Calculations on half-Heusler ZrCoSb with HSE06 yield a Debye temperature of 416 K. Measurements on ZrCoSb (F-43m) find a Debye temperature of 376 K (polycrystal, 96% dense, from elastic constants, from pulse-echo sound velocities).

Calculations on Ba in Im-3m with r²SCAN yield a Debye temperature of 103 K. Experiment gives it a Debye temperature of 110 K (compiled low-temperature limit).

With B3LYP, we obtain for C15 HfZn2 in Fd-3m a Debye temperature of 319 K. Experiment gives it a Debye temperature of 289 K (cubic Laves phase, MgCu2 type, polycrystal, calorimetric, at 0 K, zero field).

With HSEsol, we obtain for NaCl-type YS a Debye temperature of 389 K. Measurements on it find a Debye temperature of 370 K (from elastic constants, calculated from measured sound velocities, sound velocity).

Calculations on RuIn3 in P42/mnm with B3LYP yield a Debye temperature of 286 K. In the lab, it shows a Debye temperature of 258 K (single crystal, calorimetric, specific heat).

Calculations on CoSb3 in Im-3 with HSE06+D3 yield a Debye temperature of 361 K. Measurements on CoSb3 (Im-3) find a Debye temperature of 306 K (from elastic constants, from measured speeds of sound).

With B3LYP, we obtain for Eu in Im-3m a Debye temperature of 113 K. Experiment gives Eu (bcc, Im-3m) a Debye temperature of 127 K (0 K).

With r²SCANh, we obtain for antifluorite Mg2Ge a Debye temperature of 475 K. Experimentally, it has a Debye temperature of 492 K (single crystal, from elastic constants).

Calculations on PdGa in P213 with B3LYP yield a Debye temperature of 264 K.

Calculations on TiN with HSE06+D3 yield a Debye temperature of 1005 K. As measured, TiN (Fm-3m) has a Debye temperature of 650 K.

Calculations on NaCl-type NaI with B3LYP yield a Debye temperature of 154 K. As measured, NaI (Fm-3m) has a Debye temperature of 164 K (calorimetric, near 0 K, from T^3 law).

With PBE0, we obtain for stibnite Sb2S3 a Debye temperature of 181 K. Measurements on it find a Debye temperature of 310 K (orthorhombic).